First-principles data

In<sub>2</sub>GeTe in I-42d, -0.8% biaxial strain in the (001) plane | PBEsol | mean atomic volume: 32.0 Å³/atom
Sr<sub>2</sub>SH<sub>2</sub> in I4/mmm | HSE06 | mean atomic volume: 19.0 Å³/atom
intermetallic MnGa<sub>4</sub> in Im-3m, -1% biaxial strain in the (001) plane | PET-OMat-S (machine-learned potential) | mean atomic volume: 17.5 Å³/atom
yttrium nickel boride (YNiB<sub>2</sub>) in Amm2, at 6 GPa | LDA | mean atomic volume: 12.5 Å³/atom
strontium copper bromide (SrCuBr<sub>4</sub>) in I4/mcm | HSEsol | mean atomic volume: 28.6 Å³/atom
strontium palladium phosphide (SrPdP) in I4<sub>1</sub>md, -0.5% uniaxial strain along [100] | SG4 | mean atomic volume: 21.0 Å³/atom
Sn3MgO4 in Amm2 | r2SCAN+rVV10 | mean atomic volume: 17.1 Å³/atom
cubic perovskite CaFeO<sub>3</sub> | MS-B86bl | mean atomic volume: 10.8 Å³/atom
WC-type ZrSe in P-6m2 | LDA | mean atomic volume: 19.0 Å³/atom
CrB2 in P63/mmc | PBEsol | mean atomic volume: 7.7 Å³/atom; vs observed: CrB2 (P6/mmm): volume = 7.82 Å³/atom (diffraction)
SnSi6C in Cm | PBEsol | mean atomic volume: 18.3 Å³/atom
Hf2CN in I41/amd | LAK | mean atomic volume: 12.2 Å³/atom
intermetallic La<sub>2</sub>Cu in Pnnm | BEEF-vdW | mean atomic volume: 32.5 Å³/atom
tetragonal SiS2 in I-42d | PET-OMat-S+D3(BJ) (machine-learned potential) | mean atomic volume: 21.3 Å³/atom; vs observed: volume = 21.34 Å³/atom (diffraction)
ordered BeS<sub>0.5</sub>Se<sub>0.5</sub> in I-42d | PET-OMAD-S (machine-learned potential) | mean atomic volume: 15.5 Å³/atom
ZrTiTe4 in P2/m | optB88-vdW | mean atomic volume: 29.1 Å³/atom
RbZn<sub>2</sub>BO<sub>3</sub>Cl<sub>2</sub> in R32 | HSE06 | mean atomic volume: 22.1 Å³/atom
cadmium tin arsenide (CdSnAs<sub>2</sub>) in P-4m2, +2.4% biaxial strain in the (001) plane | r2SCAN | mean atomic volume: 28.9 Å³/atom
ScBS<sub>3</sub> in C2/m | r2SCAN | mean atomic volume: 16.6 Å³/atom
silver cadmium indium sulfide (AgCd<sub>2</sub>InS<sub>4</sub>) in I-42m, at 3 GPa | HSE06 | mean atomic volume: 24.0 Å³/atom
Hf<sub>2</sub>TiGeC<sub>4</sub> in P3m1 | HSE06 | mean atomic volume: 14.1 Å³/atom
Au<sub>2</sub>SbCuIn<sub>2</sub> in P-4m2 | PBEsol | mean atomic volume: 22.0 Å³/atom
intermetallic Nb<sub>2</sub>Ru<sub>5</sub>Ir in Amm2 | HSEsol | mean atomic volume: 14.1 Å³/atom
intermetallic Ti<sub>3</sub>Zn<sub>2</sub>Al in P4/mmm | vdW-DF3-opt2 | mean atomic volume: 15.3 Å³/atom
Zn<sub>3</sub>S<sub>2</sub>Se in R3m | LDA | mean atomic volume: 20.0 Å³/atom
TlTeH in P-1, +0.8% biaxial strain in the (100) plane | LDA | mean atomic volume: 26.2 Å³/atom
LiPbIrH6 in F-43m | LDA | mean atomic volume: 10.2 Å³/atom
CaGeF<sub>6</sub> in R-3m | vdW-DF2 | mean atomic volume: 12.3 Å³/atom
Ga3Al2Sb5 in C2 | HSE06 | mean atomic volume: 29.1 Å³/atom
L12 Ni<sub>3</sub>Sn in Pm-3m, +1.5% biaxial strain in the (001) plane | HSE06 | mean atomic volume: 12.7 Å³/atom; vs observed: unstrained Ni3Sn (Pm-3m): volume = 13.03 Å³/atom (diffraction)
lithium sulfide (LiS<sub>8</sub>) in C2/m | HSE06+D3(BJ) | mean atomic volume: 19.5 Å³/atom
CdAlSbS in R3m | r2SCAN | mean atomic volume: 27.4 Å³/atom